According to LDA, WIr (space group P4/nmm, #129) has a density of states at the Fermi level of 0.631 states/eV per atom and a ⟨v$_{F}$⟩ of 5.272 10⁵ m/s. According to PBE+D3(BJ), B8 AlP has a density of states at the Fermi level of 0.163 states/eV per atom, a ⟨v$_{F}$⟩ of 5.945 10⁵ m/s and an energy relative to wurtzite of 166.9 meV atom⁻¹. In experiments on HfN (Fm-3m), the shear modulus is 174 GPa (rock salt), the Young's modulus is 464 GPa (NaCl type), the C11 is 679 GPa (295 K, neutron scattering) and the C12 is 119 GPa (295 K, neutron scattering). According to LAK, rock-salt HfN (space group Fm-3m) has a density of states at the Fermi level of 0.305 states/eV per atom, a ⟨v$_{F}$⟩ of 10.95 10⁵ m/s, a Voigt–Reuss–Hill shear modulus of 162.7 GPa, a VRH-averaged elastic modulus E of 408.6 GPa, a C$_{11}$ of 596.8 GPa and a C$_{12}$ of 119.7 GPa. At the PBE level, YInN2 (space group P4/mmm) (+2% biaxial strain in the (001) plane) shows a density of states at the Fermi level of 0.039 states/eV per atom, a strain energy E$_{s}$ of 9.048 meV atom⁻¹ and a mean in-plane stress (negative in compression) of 5.097 GPa.